DFT results

Crystal; Symmetry; measured; Functional; Result
rubidium gold chloride (Rb2AuCl); Fm-3m; -; HSEsol; "Poisson's ratio (Hill) 0.280; longitudinal wave velocity of the polycrystalline aggregate 2.316 km/s; polycrystalline transverse sound velocity 1.280 km/s; Debye temperature (elastic) 133.4 K"
Sc6Al2CN; Fm-3m; -; GGA-PBEsol; "Poisson's ratio (Hill) 0.180; longitudinal wave velocity of the polycrystalline aggregate 8.315 km/s; polycrystalline transverse sound velocity 5.193 km/s; Debye temperature (elastic) 659.2 K"
titanium platinum silicide (TiPtSi); F-43m; -; GGA-PBEsol; "Poisson's ratio (Hill) 0.320; longitudinal wave velocity of the polycrystalline aggregate 5.557 km/s; polycrystalline transverse sound velocity 2.862 km/s; Debye temperature (elastic) 374.1 K"
rock-salt strontium oxide; -; Poisson's ratio 0.235 (isotropic average of measured elastic constants), longitudinal speed of sound 5.817 km/s (rock salt, single crystal, 298 K, Hill average from single-crystal constants, ultrasonic pulse), transverse speed of sound 3.435 km/s (rock salt, single crystal, 298 K, Hill average from single-crystal constants, ultrasonic pulse), Debye temperature 446 K (rock salt, calorimetric, from very high temperature heat capacity); LDA; "Poisson's ratio (Hill) 0.246; longitudinal wave velocity of the polycrystalline aggregate 6.000 km/s; polycrystalline transverse sound velocity 3.483 km/s; Debye temperature (elastic) 454.3 K"
silver vanadium telluride (Ag3VTe4); P-43m; -; GGA-PBEsol; "Poisson's ratio (Hill) 0.326; longitudinal wave velocity of the polycrystalline aggregate 2.345 km/s; polycrystalline transverse sound velocity 1.192 km/s; Debye temperature (elastic) 126.9 K; orientationally averaged effective hole mass (harmonic average) 0.411 mₑ"
MnFeIrSn; Pmmm; -; r²SCAN; "Poisson's ratio (Hill) 0.312; longitudinal wave velocity of the polycrystalline aggregate 4.709 km/s; polycrystalline transverse sound velocity 2.459 km/s; Debye temperature (elastic) 331.4 K"
intermetallic TiCu; Pmma; "Cu0.5Ti0.5 (alloy, amorphous): Debye temperature 326 K (calorimetric, melt-spun ribbon, from low-temperature T^3 term, pulse calorimetry); TiCu (amorphous): Poisson's ratio 0.36 (293 K)"; GGA-PBEsol; "Poisson's ratio (Hill) 0.347; longitudinal wave velocity of the polycrystalline aggregate 5.515 km/s; polycrystalline transverse sound velocity 2.671 km/s; Debye temperature (elastic) 373.8 K"
strontium indium oxide (Sr3InO); Pm-3m; -; GGA-PBEsol; Poisson's ratio (Hill) 0.317
intermetallic Ti6InSn; Pm-3; -; r²SCAN; "Poisson's ratio (Hill) 0.320; longitudinal wave velocity of the polycrystalline aggregate 5.513 km/s; polycrystalline transverse sound velocity 2.836 km/s; Debye temperature (elastic) 361.1 K"
NbCo4Ga; F-43m; -; HSE; "Poisson's ratio (Hill) 0.336; longitudinal wave velocity of the polycrystalline aggregate 6.216 km/s; polycrystalline transverse sound velocity 3.088 km/s; Debye temperature (elastic) 454.2 K"
rubidium potassium sodium antimonide (RbKNaSb); F-43m; -; LDA; "Poisson's ratio (Hill) 0.280; longitudinal wave velocity of the polycrystalline aggregate 3.102 km/s; polycrystalline transverse sound velocity 1.715 km/s; Debye temperature (elastic) 180.1 K"
In3BN4; P-43m; -; HISS; "Poisson's ratio (Hill) 0.290; longitudinal wave velocity of the polycrystalline aggregate 6.834 km/s; polycrystalline transverse sound velocity 3.716 km/s; Debye temperature (elastic) 537.1 K"
half-Heusler TiCoAs; F-43m; -; GGA-PBEsol; "Poisson's ratio (Hill) 0.272; longitudinal wave velocity of the polycrystalline aggregate 6.609 km/s; polycrystalline transverse sound velocity 3.699 km/s; Debye temperature (elastic) 506.8 K"
zirconium titanium oxide (ZrTi5O2); Imm2; -; GGA-PBEsol; "Poisson's ratio (Hill) 0.265; longitudinal wave velocity of the polycrystalline aggregate 7.154 km/s; polycrystalline transverse sound velocity 4.045 km/s; Debye temperature (elastic) 556.8 K"
V6PtZn; Pm-3; -; GGA-PBEsol; "Poisson's ratio (Hill) 0.296; longitudinal wave velocity of the polycrystalline aggregate 6.227 km/s; polycrystalline transverse sound velocity 3.352 km/s; Debye temperature (elastic) 471.1 K"
intermetallic ScNbCr4; F-43m; -; GGA-PBEsol; "Poisson's ratio (Hill) 0.343; longitudinal wave velocity of the polycrystalline aggregate 6.581 km/s; polycrystalline transverse sound velocity 3.214 km/s; Debye temperature (elastic) 448.0 K"